Ba3SrPo4 in Pm-3m by HSE12s (remark: doubtful: it includes the strain energy of another functional's geometry) -> enthalpy of mixing ΔH_mix from the Fm-3m end members BaPo and SrPo 14.84 meV per atom
BaSr2Cu in R-3m, (11-20) slab, thickness t = 10.9 Å by r2SCAN+SOC (remark: doubtful: it includes the strain energy of another functional's geometry) -> surface energy per unit area 0.47 J m⁻²
Mg2Ga in P63/mmc, (10-10) slab, thickness t = 10.8 Å by v2-sregTM -> WF 3.90 eV
ScCoGa3 in Pm-3m, Li_{Ga} (14-fold site), 1 in every 18 substituted by SOGGA -> ΔE_sub -0.11 eV
Cd3STe2 in Imm2, (100) slab, thickness t = 11.1 Å by GGA-PBEsol -> surface energy per unit area 0.29 J m⁻²
Pt6AgSn in P4/mmm, V_{Pt}^0 (next to 4 Ag and 8 Pt), 32 atoms/cell by HSE03 -> electronic DOS in a window of about ±0.4 eV centered on the Fermi energy 0.683 states/eV per atom
hexagonal CdTe, Sn_{Te}, 1 in every 18 substituted by r2SCAN+rVV10 -> total spin magnetic moment of the cell 1.998 μB, maximum local spin moment 0.426 μB
rock-salt SnTe in Fm-3m, S_{Te}, 1 in every 16 substituted by PET-MAD-S 1.6 (machine-learned potential) -> ΔE_sub -0.21 eV
AgRhAl4Cu4 in P4/m by SCAN+rVV10 -> cell volume per atom 12.9 Å^3/atom
Ti3Mo in Fm-3m by r²SCAN (remark: doubtful: the cell and its end members may not have kept one structure) -> enthalpy of mixing ΔH_mix with respect to pure Im-3m molybdenum and Im-3m titanium -124.4 meV per atom
Sc2RhGa3 in P63/mmc, (10-10) slab, thickness t = 9.1 Å by optB88-vdW (remark: doubtful: it includes the strain energy of another functional's geometry) -> surface energy per unit area 1.28 J m⁻²
V2MoIr in Fm-3m by OFR2 -> electronic DOS in a window of about ±0.4 eV centered on the Fermi energy 1.141 states/eV per atom
CaMg11Pd in C2/m by LDA (VWN) -> electronic DOS in a window of about ±0.4 eV centered on the Fermi energy 0.482 states/eV per atom
Ta3WSe8, isolated sheet by r2SCAN+SOC -> WF 5.42 eV
BaCuNiF6 in C2 by HSE -> maximum local spin moment 1.785 μB, median ħω of optical transitions 14.95 eV
Ba2MgCu3Sb4 in C222, Pt substituting for Cu (4-fold site), 1 in 9 by GGA-PBEsol -> electronic DOS in a window of about ±0.4 eV centered on the Fermi energy 0.240 states/eV per atom
MoSSe in P3m1, Fe substituting for Mo (next to 3 S and 3 Se), 1 in 12 by DD-RSH-CAM (remark: doubtful) -> calculated maximum gap around the Fermi energy 0.216 eV; vs lab value: MoSSe (Janus 1H monolayer, P3m1): optical gap = 1.75 eV (monolayer, 77 K, photoluminescence)
Mn3Cu4Ge2, (10-10) surface slab, thickness t ≈ 12 Å (ordered-cell indices) by HSE -> magnetization M 1.32 Bohr magnetons per atom
PdSnSe4 in C2/m, Te_{Se} (next to 2 Pd and 1 Sn), 1 in every 24 substituted by HSE06+D3(BJ) -> ΔE_sub 0.13 eV
VHfTaO6 in P42nm, (100) slab, thickness t = 7.1 Å by HSE -> maximum local spin moment 1.627 μB
Mg3ZrAu2 in Pmc21, (110) slab, thickness t = 8.1 Å by GGA-PBEsol -> electronic DOS in a window of about ±0.2 eV centered on the Fermi energy 0.586 states/eV per atom
SrCa2Zn9 in C2/m, Mg_{Zn} (site 3 of 3), 1 in every 27 substituted by SG4 -> electronic DOS in a window of about ±0.4 eV centered on the Fermi energy 0.437 states/eV per atom
BaMg2As2O8 in R-3, W substituting for As, 1 in 8 by AM05 -> total spin magnetic moment of the cell 0.925 μB, maximum local spin moment 0.608 μB
Ti4Ni7Ge6 in Im-3m, Co substituting for Ni (6-fold site), 1 in 14 by r²SCAN -> electronic DOS in a window of about ±0.4 eV centered on the Fermi energy 0.856 states/eV per atom
Ti2VSi6 in C222, (001) slab, thickness t = 12.9 Å by HSE -> WF 3.60 eV
Rh2P2SeS in P21 by HSE -> E_f -0.91 eV per atom
Sc2AlN3 in C2/m by r²SCAN -> Debye temperature derived from elastic moduli 923.7 K
Ba3MoWO9 in R3c by GAM (remark: doubtful: it includes the strain energy of another functional's geometry) -> enthalpy of mixing ΔH_mix from the R-3c end members Ba3W2O9 and Ba3Mo2O9 -1.381 meV per atom
Ba2Ag5BiS6 in C2/m by DSH -> calculated maximum gap around the Fermi energy 2.521 eV, calculated ε(lowest unoccupied) − ε(highest occupied) 2.521 eV
Ta4NiPt3Si4 in P-43m by PET-OMat-S (machine-learned potential) -> bulk modulus 172 GPa
Ba2AgCu in R3m by PET-OMat-S (machine-learned potential) -> Hill shear modulus 6.75 GPa, Young's modulus (Voigt–Reuss–Hill average) 16.51 GPa, stiffness matrix element C11 38.94 GPa, stiffness matrix element C12 15.32 GPa, stiffness matrix element C13 2.03 GPa, stiffness matrix element C33 6.87 GPa
KAs2 in C2/m, (110) slab, thickness t = 13.7 Å by vdW-DF-cx -> VBM depth below vacuum 3.61 eV